Calculated properties

Task: estimate the GGA-PBE result for B2 NiAl (space group Pm-3m).
Answer: elastic constant C44 117.7 GPa, Poisson's ratio (Hill average) 0.301, longitudinal speed of sound in a polycrystal 6.604 km/s, transverse speed of sound in a polycrystal 3.523 km/s and elastic Debye temperature 510.2 K
As measured, it has a C44 of 116 GPa and a Poisson's ratio of 0.31 (single crystal, aggregate average of measured single-crystal constants).

Q: What does Stillinger-Weber (force field) give for CdHgS$_4$Zn$_2$ (space group P$\bar{4}$2m, No. 111)?
A: The elastic constant C44 is 25.96 GPa.

Task: estimate the GGA-PBEsol result for LuMgOsY (space group F$\bar{4}$3m, No. 216).
Answer: elastic constant C44 32.70 GPa, Poisson's ratio (Hill average) 0.353, longitudinal speed of sound in a polycrystal 3.784 km/s, transverse speed of sound in a polycrystal 1.805 km/s and elastic Debye temperature 220.2 K

Task: estimate the MACE-MPA-0 (machine-learned potential) result for CGe$_5$Sn$_2$ (space group P3m1, No. 156).
Answer: elastic constant C44 19.86 GPa

Task: estimate the GGA-PBEsol result for Cd5SSe2Te2 (space group R3m) (remark: doubtful).
Answer: elastic constant C44 12.69 GPa, Poisson's ratio (Hill average) 0.367, longitudinal speed of sound in a polycrystal 3.435 km/s, transverse speed of sound in a polycrystal 1.575 km/s and elastic Debye temperature 170.7 K

Q: What does SevenNet-l3i5 (machine-learned potential) give for HfO$_8$Si$_2$Sn (space group I$\bar{4}$m2, No. 119)?
A: The elastic constant C44 is 84.10 GPa, the Poisson's ratio (Hill average) is 0.304, the longitudinal speed of sound in a polycrystal is 7.291 km/s, the transverse speed of sound in a polycrystal is 3.869 km/s and the elastic Debye temperature is 578.9 K.

Q: What does GGA-PBE give for HgY (space group Pm$\bar{3}$m, No. 221) (at the lattice parameters of MgY)?
A: The elastic constant C44 is 28.65 GPa, the Poisson's ratio (Hill average) is 0.293, the longitudinal speed of sound in a polycrystal is 3.049 km/s, the transverse speed of sound in a polycrystal is 1.650 km/s and the elastic Debye temperature is 181.8 K.

Task: estimate the r²SCAN result for Hg2STe (space group P3m1).
Answer: elastic constant C44 9.10 GPa, Poisson's ratio (Hill average) 0.386, longitudinal speed of sound in a polycrystal 2.849 km/s, transverse speed of sound in a polycrystal 1.228 km/s and elastic Debye temperature 131.8 K